DFT results

| Compound | Space group | Case | Theory | Remark | Result | expt. |
|---|---|---|---|---|---|---|
| A15 Cr3Ge | - | biaxial ε_∥ = -2%, (001) plane | r2SCAN | - | mass density 8.312 g/cc; mean nearest-neighbour (NN) spacing 2.306 Å; smallest first-neighbour distance of chromium 2.215 Å; longest Cr bond length in the first coordination shell 2.793 Å; strain perpendicular to the (001) plane 1.195 % | unstrained Cr3Ge (cubic, Pm-3n): density = 7.28 g/cm³ |
| intermetallic ZrPt4Sn | No. 216 | - | r2SCAN | - | V/N 17.6 A^3/atom | - |
| intermetallic TaIrRhIn | No. 119 | - | r2SCAN | doubtful | ab-plane unscreened plasma frequency 1.376 eV | - |
| LiNbO3-type LiTaO3 | - | +3% axial strain along [0001] at fixed cross-section | HSE06+BSE | - | lowest direct exciton binding energy 0.579 eV; real part of the complex refractive index at 589 nm with excitonic effects 2.346 | unstrained LiTaO3 (R3c): refractive index = 2.18 (at 633 nm, zero field) |
| ordered Hf0.5Zr0.5Rh2 | No. 216 | - | MACE-MPA-0 (machine-learned potential) | - | lowest optical phonon frequency at Γ (imaginary shown as negative) -61.03 cm-1 | - |
| intermetallic Mn2CoSn | No. 216 | -1.2% uniaxial strain parallel to [111] | r2SCAN | - | unit-cell parameter a 6.192 Å; mass density 8.045 g/cc; mean nearest-neighbour (NN) spacing 2.644 Å; smallest first-neighbour distance of tin 2.659 Å; longest Sn bond length in the first coordination shell 2.689 Å; strain averaged over the two transverse directions 0.311 % | unstrained Mn2CoSn (F-43m): a = 6.059 Å (polycrystal, powder XRD) |
| NaBaScWO6 | No. 216 | - | HSE06 | - | ΔH_f -2.80 eV atom⁻¹ | - |
| zinc-blende MgTe | - | +2% uniaxial strain parallel to [110] | HSE06 | - | calculated lowest direct bandgap 3.174 eV | unstrained MgTe (F-43m): band gap = 3.5 eV (quoted in the Experimental column of Table 1) |
| tetragonal ZrO2 | - | under an applied pressure of 10 GPa | r2SCAN | - | compression modulus 242 GPa | ZrO2 (ZrO2 type, 7-coordinated, P21/c) at ambient pressure: bulk modulus = 210 GPa |
| CdAl4P4Se | R3m | - | r2SCAN | without LO-TO splitting | top zone-centre optical mode 461 cm-1 | - |
| In3AlO6 | P-6m2 | +0.8% uniaxial strain along [11-20] | HSE06 | - | calculated lowest direct bandgap 3.231 eV; E(ε) − E(0) 0.374 meV/atom; uniaxial stress (tension positive) 1.278 GPa | - |
| cobalt ruthenium tungsten silicide Co4RuWSi4 | No. 65 | - | mBEEF | doubtful: the cell and its end members may not have kept one structure | mixing energy relative to Co2WSi2 and Co2RuSi2 in the I4/mmm structure 16.50 meV/atom | - |
| cubic TiC | - | - | PBEsol | - | D(E) averaged from about 0.4 eV below to about 0.4 eV above E_F 0.160 states/eV per atom; G_H 190.3 GPa; Young's modulus (Voigt–Reuss–Hill average) 461.3 GPa; stiffness matrix element C11 551.9 GPa; stiffness matrix element C12 124.1 GPa; stiffness matrix element C44 176.1 GPa | shear modulus = 188.51 GPa, Young's modulus = 450 GPa (fibre), C11 = 500 GPa, C12 = 113 GPa (cubic, single crystal, 298 K), C44 = 177 GPa (single crystal) |
| intermetallic Pt2CdGa | No. 123 | - | PBEsol | - | V/N 15.6 A^3/atom | - |
| intermetallic Ti2TaNi | No. 123 | same cell size and shape as Ti2MoNi | r2SCAN+rVV10 | - | D(E) averaged from about 0.2 eV below to about 0.2 eV above E_F 1.085 states/eV per atom; average band velocity magnitude at E_F 3.552 10⁵ m/s | - |
| Ruddlesden-Popper Ba2ZrO4 | No. 139 | - | SOGGA | - | lowest optical phonon frequency at Γ (imaginary shown as negative) 78.21 cm-1; average high-frequency dielectric constant 4.610; orientationally averaged refractive index in the long-wavelength limit 2.147; linear birefringence (e-ray index minus o-ray index) 0.038 | - |